Calculated properties

MoAl5 [P6322], W substituting for Mo, 1 in 6 | GGA-PBEsol | substitutional energy: 0.49 eV
SrAgVO4 [P21/m], Pb substituting for Ag, 1 in 4 | MS1 (remark: doubtful: it includes the strain energy of another functional's geometry) | substitutional energy: -0.29 eV
Y4Hf4Zn7Cd [C2/m], far pair | r²SCAN | electronic DOS in a window of about ±0.4 eV centered on the Fermi energy: 0.630 states/eV per atom | binding energy Eb of the defect pair (negative for attraction): -0.012 eV
OsBiSe [P2_1/c] | optPBE-vdW (remark: doubtful: it includes the strain energy of another functional's geometry) | formation energy from the elements: 0.06 eV/atom
Cd2Si2Sb3As [C2] | GGA-PBEsol | GH: 25.42 GPa | Hill Young's modulus EH: 66.04 GPa | highest Γ-point phonon frequency of the simulation cell: 350.6 cm-1 | excess enthalpy over a mechanical mixture of I-42d CdSiAs2 and I-42d CdSiSb2: 10.38 meV/atom | VRH Poisson's ratio: 0.299 | isotropic aggregate VP: 4.088 km/s
Hf8Ti4Os3Ru [I4/mmm] | SevenNet-l3i5 (machine-learned potential) (remark: doubtful: the cell and its end members may not have kept one structure) | excess enthalpy over a mechanical mixture of P4/mmm Hf2TiRu and P4/mmm Hf2TiOs: -0.581 meV/atom
ordered Mg0.5Zn0.5Hf2 [P4/mmm] | HSEsol | computed energy gap: 0.00 eV
BiO2 [C2/c], (001) surface, 11.9 Å film | GGA-PBEsol | surface energy: 1.11 J m-2
Mg2ZnGa9 [P4/mmm], Al substituting for Ga (site 3 of 4), 1 in 18 | r²SCAN (remark: doubtful: the cells may differ in a second way, such as a distortion that only some of them made, so their differences needn't come from the stated change) | substitutional energy: 0.08 eV
Ba2ZrTiO6 [Fm-3m], Nb substituting for Zr, 1 in 4 | MACE-MPA-0 (machine-learned potential) | substitutional energy: 1.57 eV
YbPdBi (110) [F-43m], 9.4 Å film | v2-sregTM | electronic DOS in a window of about ±0.2 eV centered on the Fermi energy: 0.764 states/eV per atom
YbPtGe (001) [Pnma], 7.4 Å film | r²SCAN | surface energy: 1.49 J m-2
Zn4P2Sb3As3 [P1] | HSE06 (remark: doubtful: it includes the strain energy of another functional's geometry) | excess enthalpy over a mechanical mixture of Cmc21 Zn2PSb3 and Cmc21 Zn2PAs3: -5.471 meV/atom
fergusonite lanthanum orthoniobate, P_O center (site 2 of 2), 1 in 16 | r²SCAN (remark: doubtful: it includes the strain energy of another functional's geometry) | substitutional energy: 7.05 eV
SrZn2Sn2 (010) [P2_1/m], 9.0 Å film | HSE06 | computed energy gap: 0.00 eV
MgMoO4 [C2/c], N substituting for O (2-fold site), 1 in 24 | HSE06+D3(BJ) (remark: doubtful) | computed widest DOS gap near the Fermi level EF: 1.918 eV; vs measured: MgMoO4 (C2/m): optical gap = 4.97 eV (the energy at which the edge's Urbach tails converge, from 100 to 500 K, by optical absorption, on a single crystal)
Na3Sn2F6Cl [R-3c], Bi_Sn center, 1 in 4 | HSE06 | computed highest occupied to lowest unoccupied eigenvalue gap: 0.000 eV
AlP [P42/mnm], (001) surface, 15.6 Å film | r²SCAN | ionization potential (IP): 5.78 eV
In2Ga2S3Se, nanosheet | r²SCAN | orientationally averaged effective hole mass (harmonic average): 3.545 m0
Co5Pd2 (001) [C2/m], 15.1 Å film | HSE06 (remark: doubtful: the cells may be in different spin or electronic states, so their differences needn't come from the stated change) | max. atomic spin moment ms: 2.306 μ_B
ordered Ba0.25Sr0.75O2 [Pmm2] | GGA-PBEsol | atomic volume: 18.0 Å3/atom
ferric orthophosphate [P-1] | r²SCAN | lattice parameter a: 5.267 angstrom | b-axis lattice constant: 5.318 angstrom | unit cell dimension c: 6.337 angstrom
BaGeP2 (110) [I-42d], 20.3 Å film | HSE06 | surface energy: 0.46 J m-2
RbLaSe2 [R-3m] | WC | computed smallest direct gap: 2.517 eV
Sr8In2P [P-1] | GGA-PBEsol | electronic DOS in a window of about ±0.4 eV centered on the Fermi energy: 0.905 states/eV per atom
B1 lead monosulfide | r2SCAN+rVV10 | lattice parameter a: 5.947 angstrom | density: 7.557 g/cm^3 | mean NN distance: 2.973 angstrom | mean Pb–neighbor distance (6 nearest neighbors): 2.973 angstrom; vs measured: a = 5.94 Å (300 K), density = 7.596 g/cm³ (galena, calculated from lattice constants, X-ray cell)
PtCu5 [C2/m] | PET-OMAD-S (machine-learned potential) | atomic volume: 12.0 Å3/atom
ordered ZrSe1.5Te0.5, nanosheet | r²SCAN | lattice parameter a: 6.694 angstrom | b-axis lattice constant: 7.735 angstrom | out-of-plane distance between the outermost atoms: 3.381 angstrom
Mg8Si3GeO16 [Pm] | SevenNet-0 (machine-learned potential) | GH: 66.58 GPa | Hill Young's modulus EH: 167.1 GPa | highest Γ-point phonon frequency of the simulation cell: 933.9 cm-1 | excess enthalpy over a mechanical mixture of Pnma Mg2SiO4 and Pnma Mg2GeO4: 2.011 meV/atom | VRH Poisson's ratio: 0.255 | isotropic aggregate VP: 7.807 km/s
corundum-type gallium sesquioxide, Si_Ga center, 1 in 16 | PET-OMat-S (machine-learned potential) | substitutional energy: -0.87 eV
Ti5MoCu2 [I4/mmm] | LDA | electronic DOS in a window of about ±0.2 eV centered on the Fermi energy: 1.337 states/eV per atom
Rh3Pt [Pm-3m], Va_Rh⁰ center, 32-atom cell | r²SCAN | electronic DOS in a window of about ±0.4 eV centered on the Fermi energy: 1.445 states/eV per atom